{"formula": "La2NiSnO6", "sg": "P4/mmm", "xc": "PET-OMat-S (machine-learned potential)", "lowest optical phonon frequency at Γ (imaginary shown as negative) [cm-1]": -96.64}
{"formula": "4H-ZnS", "sg": "P63mc", "xc": "PBE0@PBE", "theoretical bandgap [eV]": 4.17, "expt.": "band gap 3.85 eV (4H)"}
{"formula": "MgCdZn2O4", "sg": "Amm2", "case": "+1.5% uniaxial strain along [010], other dimensions held", "xc": "HSE06@PBE", "theoretical bandgap [eV]": 2.21}
{"formula": "Mn2NdSi2", "sg": "I4/mmm", "xc": "PBEsol", "DOS within ~0.2 eV of E_F [states/eV per atom]": 1.547, "spin polarisation of the electronic states near the Fermi level [%]": 57.15, "largest local spin magnetic moment μ_spin [μB]": 2.855, "expt.": "ordered moment 2.83 μB (for Nd, 1.6 K, neutron diffraction)"}
{"formula": "ordered Sc0.5Al0.5N", "sg": "P4/mmm", "xc": "PBEsol", "ΔH_f [eV per atom]": -1.54}
{"formula": "lithium metasilicate (Li2SiO3)", "sg": "Cmc2_1", "case": "-1.2% biaxial strain in the (001) plane", "xc": "r2SCAN", "a [Å]": 9.247, "cell length b [Å]": 5.294, "lattice constant c [Å]": 4.690, "density [g cm⁻³]": 2.603, "average distance from each atom to its closest neighbor [Å]": 1.711, "shortest O–neighbor distance in the first coordination shell [Å]": 1.593, "expt.": "Li2SiO3 (Cmc21): a = 9.36, b = 5.395, c = 4.675 Å (diffraction, on the paper's own axes); unstrained Li2SiO3 (Cmc21): density 2.48 g/cm³"}
{"formula": "cobalt (Co)", "sg": "Fm-3m", "xc": "PBE", "remark": "doubtful", "Poisson's ratio from the Hill-averaged bulk and shear moduli": 0.293, "v_L (polycrystal) [km s⁻¹]": 6.202, "expt.": "Poisson's ratio 0.337 (β (fcc), 298 K); Co (hcp, P63/mmc): longitudinal speed of sound 5730 m/s, or 5.73 km/s (293 K)"}
{"formula": "ReWSe2Te2", "sg": "P3m1", "xc": "LDA", "magnetization M [μB/atom]": 0.00}